Calculated properties

Ag5Al3 in P-4m2, tetragonal was studied in PBEsol, where its density of states N(E) averaged over approximately E_F ± 0.4 eV equals 0.264 states/eV per atom.

Ba2TaRuO6 in P4/mmm, tetragonal was studied in r2SCAN, where its density of states N(E) averaged over approximately E_F ± 0.4 eV equals 0.155 states/eV per atom, its spin polarisation near the Fermi level equals -49.05 % and its largest atomic spin magnetic moment equals 0.653 Bohr magnetons.

Ag_Pt (site 3 of 5) in Pt12Ni3Cu in P4/mmm, tetragonal (4.17% Ag substitution) was studied in OFR2, where its density of states N(E) averaged over approximately E_F ± 0.4 eV equals 1.228 states/eV per atom, its spin polarisation near the Fermi level equals -23.19 % and its largest atomic spin magnetic moment equals 0.658 Bohr magnetons.

Within r2SCAN, La2IrPd3Ga4 in P-4m2, tetragonal is found to have a density of states N(E) averaged over approximately E_F ± 0.4 eV of 0.607 states/eV per atom.

Experiment gives MnFeP (Pnma) an ordered moment of 2.6 μB (for Mn). hexagonal MnFeP in P-62m, hexagonal was studied in r2SCAN, where its density of states N(E) averaged over approximately E_F ± 0.4 eV equals 0.339 states/eV per atom, its spin polarisation near the Fermi level equals 2.33 % and its largest atomic spin magnetic moment equals 3.220 Bohr magnetons.

Within PBEsol, S substituting for Te (next to 3 Cr and 1 Mn) in Cr3Mn3Te8 in R-3m (1 in 16) is found to have a density of states N(E) averaged over approximately E_F ± 0.4 eV of 0.717 states/eV per atom, a spin polarisation near the Fermi level of -28.01 %, a M_tot per cell of 44.28 Bohr magnetons and a largest atomic spin magnetic moment of 4.052 Bohr magnetons.

Sc3Cu2Zn3 in P-62m was studied in PBEsol, where its density of states N(E) averaged over approximately E_F ± 0.4 eV equals 0.802 states/eV per atom.

Within r2SCAN, Si_C (site 1 of 2) in Ti5C3P2 in R-3m, rhombohedral (site fraction 1/12) is found to have a density of states N(E) averaged over approximately E_F ± 0.4 eV of 0.387 states/eV per atom.

Within optB88-vdW, Sb substituting for Ta (site 2 of 2) in TiTa2WN4 in P3m1 (12.5% Sb) is found to have a density of states N(E) averaged over approximately E_F ± 0.4 eV of 0.232 states/eV per atom.

Neutral O_i in Sc2Ru3Ni in R-3m, rhombohedral (cell size N_atoms = 24) was studied in OFR2, where its density of states N(E) averaged over approximately E_F ± 0.4 eV equals 0.853 states/eV per atom.

Within r2SCAN, a neutral B interstitial in ZrIrGa2 in Cmcm (32-atom cell) is found to have a density of states N(E) averaged over approximately E_F ± 0.4 eV of 0.368 states/eV per atom.

Within r2SCAN, neutral Al_Au (5-fold site) in Ca2Au3Zn4Al in P-4m2, tetragonal (cell size N_atoms = 30) is found to have a density of states N(E) averaged over approximately E_F ± 0.4 eV of 0.402 states/eV per atom.

Within HSE06, S substituting for Se in Zr5Sb3Se in P63/mcm (1 in 4) is found to have a density of states N(E) averaged over approximately E_F ± 0.4 eV of 0.457 states/eV per atom.

Si substituting for Ge (site 2 of 3) in ScGe2 in C2/c (1 in 32) was studied in r2SCAN, where its density of states N(E) averaged over approximately E_F ± 0.4 eV equals 0.382 states/eV per atom.

Within r2SCAN+rVV10, TaWS2Se2 in P3m1, trigonal is found to have a density of states N(E) averaged over approximately E_F ± 0.4 eV of 0.348 states/eV per atom.

Within v2-sregTM, Nb5WC3 in P3m1, trigonal is found to have a density of states N(E) averaged over approximately E_F ± 0.4 eV of 0.425 states/eV per atom.

Neutral Ca_i in Ca2CuN2 in I4/mmm, tetragonal (cell size N_atoms = 25) was studied in PBEsol (remark: doubtful: the average over energy may be far from the value at the Fermi level itself, and can even change the other way), where its density of states N(E) averaged over approximately E_F ± 0.4 eV equals 0.549 states/eV per atom.

Zr_Hf in ScHf2N3 in P-3m1, trigonal (site fraction 1/8) was studied in SOGGA, where its density of states N(E) averaged over approximately E_F ± 0.4 eV equals 0.269 states/eV per atom.

Zr4CoPt in P4/mcc, tetragonal was studied in r2SCAN, where its density of states N(E) averaged over approximately E_F ± 0.4 eV equals 1.092 states/eV per atom.

A neutral Y vacancy (16-fold site) in Y3Fe8Ni in R-3m (36-atom cell) was studied in HISS (remark: doubtful: the cells may be in different spin or electronic states, so their differences needn't come from the stated change), where its density of states N(E) averaged over approximately E_F ± 0.4 eV equals 0.340 states/eV per atom, its spin polarisation near the Fermi level equals -21.49 % and its M_tot per cell equals 60.6 Bohr magnetons.

Within HSE06, Au substituting for Ti in Ti2AlC MAX phase in P63/mmc (1 in 16) is found to have a density of states N(E) averaged over approximately E_F ± 0.4 eV of 0.350 states/eV per atom.

P_Se (next to 2 Ge, 3 Li and 1 Zr) in Li2GeZrSe4 in P2/m, monoclinic (25% P substitution) was studied in PBEsol, where its density of states N(E) averaged over approximately E_F ± 0.4 eV equals 0.239 states/eV per atom.

Within MGGAC, Ta2NbMoSe8 in Imm2, orthorhombic is found to have a density of states N(E) averaged over approximately E_F ± 0.4 eV of 0.554 states/eV per atom.

Lu substituting for Mo in α-MoB2 in P6/mmm (25% Lu) was studied in r2SCAN+SOC, where its density of states N(E) averaged over approximately E_F ± 0.4 eV equals 0.380 states/eV per atom.